Sr$_2$CuZnO$_4$ (#123), same cell size and shape as Ba$_2$CuZnO$_4$ / r²SCAN / lowest optical phonon at the zone centre (negative if imaginary) -50.57 cm⁻¹
Mg$_2$Si (#225), +2.4% uniaxial strain parallel to [001] / WC / lowest optical phonon at the zone centre (negative if imaginary) 238.0 cm⁻¹
WMoRu$_3$Ir$_3$ (#38) / LDA / formation energy -0.28 eV/atom
Sr$_3$Ca$_3$SnS$_8$ (#166), -3% uniaxial strain parallel to [11$\bar{2}$0] / PBEsol / calculated smallest direct gap 0.950 eV
WNb$_2$C$_3$ (#8) / r²SCAN / electron-phonon coupling constant λ 1.016 / electrons' mean free path at 300 K 2.036 nm
Mg$_2$Y$_2$LuIn (#164), biaxially strained by -0.75% in the (0001) plane / r²SCAN (remark: without LO-TO splitting) / highest zone-center phonon 240 cm-1
Y3Ni2O6 (I4/mmm) / PBEsol+SOC / calculated band gap 0.00 eV
wurtzite GaP, -0.8% uniaxial strain parallel to [11$\bar{2}$0] / r²SCAN / volume 20.1 Å³/atom [experiment: unstrained GaP (F-43m): volume 20.24 Å³/atom (diffraction)]
zinc blende SrO / r²SCAN+SOC / energy relative to the rocksalt structure 210.4 meV/atom
NaBaAs (#194) / PBEsol / calculated band gap 0.00 eV
YZn$_5$ (#216) / r²SCAN / density 6.790 g/cm³ / mean distance to the nearest neighbour 2.764 Å / lattice constant a 7.409 Å / mean distance from the Zn site to its first shell of neighbours 2.814 Å
ordered PbS$_{0.5}$Se$_{0.5}$ (#141), at 2 GPa / LDA / volume 25.9 Å³/atom
Ge2BiSbSe5 (Cm), +1% uniaxial strain along [100] / HSE06 / volume 27.7 Å³/atom
1T-PdSe$_2$, at 15 GPa / HSE12s / density of states within about 0.2 eV of the Fermi level 0.304 states/eV per atom / mean Fermi velocity 6.386 10⁵ m/s
Ba$_2$TiS$_2$Te$_2$ (#139) / AM05 / density of states within about 0.2 eV of the Fermi level 0.209 states/eV per atom
AgCaYF$_6$ (#143) / HISS (remark: without LO-TO splitting) / highest zone-center phonon 421 cm-1